First-principles data

formula  space group  system  theory  volume per atom [A^3/atom]  experimental value
WPt5  P4/mmm  at 20 GPa  DFT (PBEsol)  14.2  -
ZrHfSc6Mg4  I4/mmm, tetragonal  under biaxial strain of +1% in the (001) plane  r2SCAN meta-GGA  23.7  -
Sn5S2Se2Te  R3m, rhombohedral  under biaxial strain of +1.6% in the (10-10) plane  DFT (PBEsol)  26.5  -
InSc3O6  R3, rhombohedral  -  DFT (PBEsol)  11.9  -
Ni6CrGe  P4/mmm, tetragonal  -  DFT (PBEsol)  10.8  -
Ag3PS4  I-42m, tetragonal  under biaxial strain of -2% in the (001) plane  r2SCAN meta-GGA  21.4  unstrained Ag3PS4 (Pmn21): volume = 21.32 Å³/atom (diffraction)
Al4Ni2NbTi  Pmm2, orthorhombic  -  r2SCAN meta-GGA  14.3  -
Bi2Se2S  R3m, rhombohedral  -  r2SCAN+rVV10  28.1  -
C36H30N4  P-1, triclinic  under 2 GPa pressure  PBEsol+D3(BJ)  8.1  C36H30N4 (P-1) at ambient pressure: volume = 10.29 Å³/atom (296 K, diffraction)
OF2  Pnma  at 6 GPa  rev-vdW-DF2  10.6  -
Ti2RuC  P63/mmc  -  HSE06 hybrid DFT  12.4  -
A15 PtCr3  -  under biaxial strain of +2.25% in the (111) plane  PET-OMat-S (machine-learned potential)  13.6  unstrained PtCr3 (Pm-3n): volume = 13.03 Å³/atom (diffraction)
Ag2Nb5  I4/mmm, tetragonal  -  r2SCAN meta-GGA  17.8  -
rocksalt SnS  -  under 3 GPa pressure  LC-ωPBE  22.6  SnS (Fm-3m) at ambient pressure: volume = 24.39 Å³/atom (diffraction)
Ca2GeTe4  P2_1/m, monoclinic  -  r2SCAN meta-GGA  32.9  -
MgSr5Ba3  Imm2, orthorhombic  under biaxial strain of +0.75% in the (010) plane  DFT (PBEsol)  49.9  -
Mo3Te4  R-3, rhombohedral  -  HISS  25.7  volume = 24.94 Å³/atom (293 K, diffraction)
Ge4SiC  P3m1, trigonal  -  GFN1-xTB (tight binding)  19.6  -
Co7Rh  P-6m2, hexagonal  under biaxial strain of +1.2% in the (11-20) plane  DFT (PBEsol)  11.1  -
TiZrSi  P-62m, hexagonal  -  SevenNet-l3i5 (machine-learned potential)  17.7  -
TaTi3C2N2  R-3m, rhombohedral  under biaxial strain of +0.75% in the (10-10) plane  PET-OMAD-S (machine-learned potential)  10.0  -
BeMg2Se2Te  P3m1  -  r2SCAN meta-GGA  25.1  -
Ti4Ta4TeSe3  I4mm  -  r2SCAN+rVV10+SOC  19.3  -
GeI3  R-3  -3% biaxial strain in the (10-10) plane  HSE06+D3  44.5  -
A15 AuV3  -  -  DFT-LDA  13.6  AuV3 (Pm-3m): volume = 15.57 Å³/atom (diffraction)
BiHfBa2O6  R-3, rhombohedral  -  DFT (PBEsol)  15.3  -
SnIn3Au8  R3m, rhombohedral  -  PET-MAD-S 1.6 (machine-learned potential)  20.6  -
Mg3SnZn3O7  R3m  -  r2SCAN meta-GGA  12.5  -
Nb10Mo  C2/m  -  PET-OMat-S (machine-learned potential)  18.0  -
PbMg2SrTe4  P2/m, monoclinic  -  HSE06 hybrid DFT  30.8  -
GaAl5PN2Sb3  Cm, monoclinic  -  SevenNet-0 (machine-learned potential)  20.3  -
C4H9NSe3  P2_12_12_1, orthorhombic  -  r2SCAN+D4  13.6  -